1. ordered PbS$_{0.6}$Se$_{0.4}$ in #166: DFT-HSE06 atomic volume 27.7 A^3/atom
2. CoNiCu in I4mm: HISS atomic volume 11.8 A^3/atom
3. Ga$_{3}$Al$_{2}$BAs$_{6}$ in #156, +0.8% biaxial strain parallel to (0001): PET-OMAD-S (machine-learned potential) atomic volume 21.5 A^3/atom
4. SrAuGe in #187: DFT-HSE06 atomic volume 24.8 A^3/atom
5. RbKAu2SeS in Amm2, +0.5% biaxial strain in the (001) plane: DFT-PBEsol atomic volume 29.7 A^3/atom
6. AgZnPO$_{4}$ in #82, -0.8% biaxial strain parallel to (001): DFT-PBEsol atomic volume 14.0 A^3/atom; vs experimental value: unstrained AgZnPO4 (P21/c): volume = 14.08 Å³/atom (296 K, diffraction)
7. Ca$_{2}$Rh$_{3}$As in #166, +1% biaxial strain parallel to (0001): DFT-r2SCAN atomic volume 17.7 A^3/atom
8. PbZn$_{3}$Se$_{3}$Te in #156: BEEF-vdW atomic volume 28.8 A^3/atom
9. L12 Pd$_{3}$Sn in #221, +1.5% biaxial strain parallel to (111): DFT-PBEsol atomic volume 16.0 A^3/atom; vs experimental value: unstrained Pd3Sn (Pm-3m): volume = 15.71 Å³/atom (diffraction)
10. Cs2PdSe2 in Immm: PET-OMat-S (machine-learned potential) atomic volume 33.5 A^3/atom
11. W$_{8}$NbMo in #2, -4.5% biaxial strain parallel to (001): DFT-HSE06 atomic volume 15.1 A^3/atom
12. Ag$_{2}$HgSnSe$_{4}$ in #121: SG4 atomic volume 27.4 A^3/atom; vs experimental value: Ag2HgSnSe4 (Pmn21): volume = 27.13 Å³/atom (diffraction)